Computed values

RaBa2Sb2 (Pnma) was studied in r2SCAN+rVV10, where its formation energy equals -1.24 eV atom⁻¹.
Experimentally, Sr11Os4O24 (C2/c) has a volume of 14.42 Å³/atom (diffraction). Sr11Os4O24 (I41/a) was studied in r2SCAN+rVV10, where its average volume per atom equals 13.8 A^3/atom.
Within r2SCAN+U, Pb2Fe2O5 (I-4m2) is found to have a highest magnetic moment on any atom of 3.64 Bohr magnetons, a net magnetization of 0.00 T and an energy of the lowest non-ferromagnetic order relative to the ferromagnetic state of -354 meV per magnetic atom.
Au4ICl7 (P1) was studied in DFT-HSE06, where its theoretical Eg (direct) equals 1.76 eV.
MgPdTe (P4/nmm) was studied in the learned potential PET-MAD, at its own relaxed structure and not DFT's, where its volume after relaxation with a machine learning potential equals 20.96 A^3/atom, its ML-potential energy of formation for structures optimised with the same potential equals -0.646 eV atom⁻¹ and its formation energy with respect to competing phases, with relaxations and energies from the same ML interatomic potential equals 150 meV per atom.
RhVO4 (Cmm2) was studied in DFT-HSE06, where its theoretical band gap Eg equals 0.97 eV.
RbNaCu2O4 (P21/m) was studied in DFT-HSE06, where its theoretical band gap Eg equals 2.77 eV.
Within DFT-HSE06, Ca2MnTeO6 (P21/c) is found to have a formation energy of -2.19 eV atom⁻¹.
RbVCl3 (P63/mmc) was studied in r2SCAN+rVV10, where its K0 equals 24 GPa.
Fe2SeS3 (Pm) was studied in r2SCAN+rVV10, where its formation energy equals -0.49 eV atom⁻¹.
PdH (F-43m) was studied in derived from PBEsol and from the RPA on formation and cohesion (on PBE's orbitals), where its RPA correction to the formation energy equals 0.15 eV atom⁻¹.
Fe6CuInH2 (Fm-3m) was studied in DFT-r2SCAN, where its ρ_calc equals 8.09 g cm⁻³, its E_compound − E_competing phases equals 115 meV per atom, its cohesive energy equals 3.79 eV atom⁻¹ and its total DOS at the Fermi energy equals 0.45 per eV per atom.
Within r2SCAN+U, PbFe2F6 (Fddd) (remark: the magnetic order is undecided) is found to have a magnetization M of 0.89 Bohr magnetons per atom.
Within PBEsol against the same mixture, WNiIr (P21/m) (compare: mixture) is found to have a formation energy with respect to competing phases (PBEsol) of 30 meV per atom.
Within HSE06 with spin-orbit coupling, ZnAl2Te4 (Fd-3m) is found to have a theoretical band gap Eg of 0.94 eV.
Within DFT-r2SCAN, YNi3Zn2 (P6/mmm) (spin polarization neglected) is found to have a ρ_calc of 7.62 g cm⁻³, a cohesive energy of 3.87 eV atom⁻¹ and a total DOS at the Fermi energy of 0.511 per eV per atom.